* BrCl₂HRb₄ (P2/m, monoclinic), uniaxially strained by -1% along [100]: HSE06 hybrid DFT calculated energy gap 4.47 eV
* B₃N₂P (I4̄m2, tetragonal), +4.5% uniaxial deformation along [100], cell otherwise fixed: HSE06@PBE calculated energy gap 2.01 eV
* GaB3N4 (Cm): GLLB-SC calculated energy gap 6.65 eV
* AgCuFr₂Se₄Ti (C222, orthorhombic): HISS+SOC calculated energy gap 2.47 eV
* SrO2 (Cmcm): r²SCAN0 calculated energy gap 5.45 eV
* magnesium aluminate spinel, -2.4% (111) biaxial strain: HSE06 hybrid DFT calculated energy gap 7.45 eV
* BaCu₂Se₂ (I4/mmm, tetragonal): B3LYP calculated energy gap 1.75 eV [lab value: BaCu2Se2 (Pnma): optical gap = 1.8 eV (roughly, at room temperature, by optical transmission and diffuse reflectance, on a polycrystal)]
* AlGa₃InSb₅ (R3m, rhombohedral), +2% (0001) biaxial strain: r2SCAN meta-GGA (remark: doubtful: the gap is so narrow that the bands may be crossed or inverted) calculated energy gap 0.09 eV
* AsF₅N₂ (Immm, orthorhombic): TASK calculated energy gap 5.87 eV
* Cd₃Mg₃SeTe₅ (P3m1, trigonal): HSE12 calculated energy gap 2.32 eV
* Cd₂HgSSe₂ (Cm, monoclinic): r²SCANh+SOC calculated energy gap 0.99 eV
* BaY (P6₃/mmc, hexagonal): r2SCAN meta-GGA calculated energy gap 0.00 eV
* SrWO₄ (strontium tungstate) (R3̄m, rhombohedral): QSGW calculated energy gap 3.57 eV
* InS (indium monosulfide) (R3m, rhombohedral), -1.2% (0001) biaxial strain: BEEF-vdW calculated energy gap 1.10 eV [lab value: unstrained InS (orthorhombic, Pnnm): band gap = 2.07 eV (4.2 K)]
* As₄CdGa₂Si (I4̄2m, tetragonal): HSE06 hybrid DFT calculated energy gap 1.15 eV
* Au₂Cd₂MgY (P3̄m1, trigonal), +0.5% (0001) biaxial strain: r2SCAN meta-GGA calculated energy gap 0.00 eV
* HgSSe₄Zn₄ (R3m, rhombohedral), +1% (101̄0) biaxial strain: HSE06 hybrid DFT calculated energy gap 1.09 eV
* MgCd4S3Te2 (I-4m2): HSE06 hybrid DFT calculated energy gap 1.79 eV
* Pb₂Te₃ (R3̄m, rhombohedral): HSE06 hybrid DFT calculated energy gap 0.00 eV
* GeN₄SiZn₂ (I4̄2m, tetragonal), uniaxially strained by -3% along [001]: DFT-LDA calculated energy gap 1.91 eV
* CoMo (P4/mmm, tetragonal), -2% (001) biaxial strain: r2SCAN meta-GGA calculated energy gap 0.00 eV
* CaZr2Ir2 (I4/mmm): rev-vdW-DF2 calculated energy gap 0.00 eV
* Al₂N₄SnZn (I4̄, tetragonal), same cell size and shape as ZnGa₂SnN₄: HSE06 hybrid DFT calculated energy gap 2.77 eV
* Mg₅SSe₂Te₃Zn (Pm, monoclinic): PBEsol0 calculated energy gap 3.09 eV